r2SCAN meta-GGA run on Ti2S3Se [Cm], 2D sheet, 2 layers thick finished: calculated minimum direct band gap = 0.623 eV
HSE06@PBE run on LuCsS2 (11-20) [R-3m], thickness t = 8.1 Å finished: calculated minimum direct band gap = 3.437 eV
PBE0@PBE run on zinc-blende AlAs [F-43m], (110) surface, 12.2 Å film finished: calculated minimum direct band gap = 2.922 eV [observed: bulk AlAs (zincblende, F-43m): smallest direct gap = 3.14 eV (300 K, transmission)]
PBE0@PBE run on CuPt-ordered Ga2PAs (11-20), thickness t = 6.0 Å finished: calculated minimum direct band gap = 1.935 eV [observed: GaP0.5As0.5 (alloy, F-43m): smallest direct gap = 2.04 eV (polycrystal, 1e+17 carriers per cm³, 300 K, electroreflectance)]
HSE06@PBE run on SnPbO2 [P21/m] finished: calculated minimum direct band gap = 2.747 eV
WC run on HfTiO4 [P21] finished: calculated minimum direct band gap = 2.561 eV
PW91 run on ZnMgTe2 (11-20) [P3m1], thickness t = 8.9 Å finished: calculated minimum direct band gap = 2.193 eV
HSE06@PBE run on Mo2Se3Te [Pmc21], sheet, 1 layer finished: calculated minimum direct band gap = 1.847 eV [observed: Mo2Se3Te (alloy, P63/mmc): optical gap = 1.42 eV (1 layer, photoluminescence peak)]
RPBE run on zinc-blende BiIn (110), thickness t = 4.8 Å finished: calculated minimum direct band gap = 1.095 eV
DFT (PBE) run on LiCs2Cl3 (110) [Cmcm], thickness t = 12.6 Å finished: calculated minimum direct band gap = 4.337 eV
HSE06@PBE run on H2CdO2 [P-3m1] finished: calculated minimum direct band gap = 3.733 eV
DFT (PBEsol) run on ZrAsBr [P3m1] finished: calculated minimum direct band gap = 1.565 eV
HSE06@PBE run on Ga3PAs2 (100) [Imm2], thickness t = 3.9 Å finished: calculated minimum direct band gap = 2.488 eV
HSE03 run on wolframite-type ScTaO4 [P2/c], (001) surface, 7.6 Å film finished: calculated minimum direct band gap = 4.235 eV
DFT-LDA run on BeZnO2 [I-42d], (110) surface, 6.0 Å film finished: calculated minimum direct band gap = 2.977 eV
HSE06@PBE run on Sb2Se3 [Pnma], 2D sheet, 2 layers thick finished: calculated minimum direct band gap = 1.351 eV [observed: bulk Sb2Se3 (orthorhombic, Pnma): smallest direct gap = 1.17 eV (298 K)]
PBE0@PBE run on ZnCdSSe [P3m1] finished: calculated minimum direct band gap = 2.912 eV [observed: Cd0.5Zn0.5S0.5Se0.5 (wurtzite, P63mc): band gap = 2.45 eV (film, 300 K, optical transmission)]
PBE0 run on xenotime YPO4 (110) [I41/amd], thickness t = 4.9 Å finished: calculated minimum direct band gap = 6.814 eV [observed: bulk YPO4 (I41/amd): optical gap = 8.55 eV (powder, 7 K, exciton peak in VUV luminescence excitation spectrum)]
DFT (PBEsol) run on rutile RhO2 (001), thickness t = 6.2 Å (remark: doubtful: the gap is so narrow that the bands may be crossed or inverted) finished: calculated minimum direct band gap = 0.130 eV
DFT-LDA run on ZnMgSe2 (11-20) [P3m1], thickness t = 4.1 Å finished: calculated minimum direct band gap = 2.985 eV
r2SCAN meta-GGA run on ZnMg2O3 (11-20) [P-3m1], thickness t = 6.0 Å finished: calculated minimum direct band gap = 1.874 eV
r2SCAN meta-GGA run on HfCdO3 (001) [C2/m], thickness t = 7.1 Å finished: calculated minimum direct band gap = 3.220 eV
r2SCAN meta-GGA run on Ge2SSe [Pmc21], 2D sheet, 1 ML finished: calculated minimum direct band gap = 1.674 eV [observed: bulk Ge2SSe (alloy, Pnma): smallest direct gap = 1.38 eV (polarised absorption and photoreflectance)]
PBE0@PBE run on Li4NH (001) [I41/a], thickness t = 12.3 Å finished: calculated minimum direct band gap = 2.766 eV
DFT-LDA run on chalcopyrite GaCuSe2 (110), thickness t = 5.9 Å finished: calculated minimum direct band gap = 0.877 eV [observed: bulk GaCuSe2 (chalcopyrite, I-42d): band gap = 1.66 eV]
HSE06@PBE run on ZrHf3S5Se3 [Pm] finished: calculated minimum direct band gap = 1.709 eV
HSE06@PBE run on wurtzite CdS (11-20), thickness t = 6.3 Å finished: calculated minimum direct band gap = 2.870 eV [observed: bulk CdS (P63mc): band gap = 2.42 eV]
DFT-LDA run on zinc-blende HfC [F-43m] finished: calculated minimum direct band gap = 0.201 eV
HSE06@PBE run on ZnCdTe2 (110) [I-42d], thickness t = 11.1 Å finished: calculated minimum direct band gap = 2.249 eV
HSE06 hybrid DFT run on α-TiNBr [Pmmn] finished: calculated minimum direct band gap = 1.604 eV
HSE06@PBE run on Re3Te2Se2Br [P-1] finished: calculated minimum direct band gap = 1.448 eV
HSE06@PBE run on Cd2CaAs2 (11-20) [P-3m1], thickness t = 6.7 Å finished: calculated minimum direct band gap = 0.700 eV